Formula & Symmetry & Case & experimental value & Method & Result \\
\hline
Ca$_3$Cu$_3$AsP$_2$ & P6$_3$/mmc, #194 & - & - & r2SCAN+rVV10 & calculated band-gap energy 0.0 eV \\
Eu$_2$InC & P4/mmm, #123 & - & - & DFT-r2SCAN & average volume per atom 27 Å³/atom \\
PI$_3$·H$_2$O & Cm, #8 & - & - & optB86b-vdW & ρ 3.92 g/cc \\
Rb$_2$CuTaSe$_4$ & Fddd, #70 & - & volume 31.01 Å³/atom (diffraction) & DFT-r2SCAN & average volume per atom 31 Å³/atom \\
Li2UO4 & Pbam & element: Li, temperature: 600, vacancies: 2 & - & PET-OMat, by classical dynamics & log₁₀ D$_{tr}$ of Li (or upper bound) at 600 K for a vacancy fraction of 2% on its sublattice (universal-potential MD) -5.85 cm²/s; log₁₀ σ_Li (ionic, 600 K, 2% of Li sites vacant, universal-potential MD, value or upper limit) -0.61 S/cm; activation energy of lithium self-diffusion with 2% vacancies on the lithium sublattice from molecular dynamics with a universal machine-learning interatomic potential 0.10 eV \\
Li3MgTaO5 & P-1 & - & - & DFT-r2SCAN & calculated band-gap energy 5.1 eV \\
WReB$_4$ & Pmma, #51 & - & - & DFT-r2SCAN & formation energy from the elements -0.4 eV atom⁻¹ \\
CsBaTa$_2$S$_6$ & Cm, #8 & - & - & DFT-PBEsol & average volume per atom 24 Å³/atom \\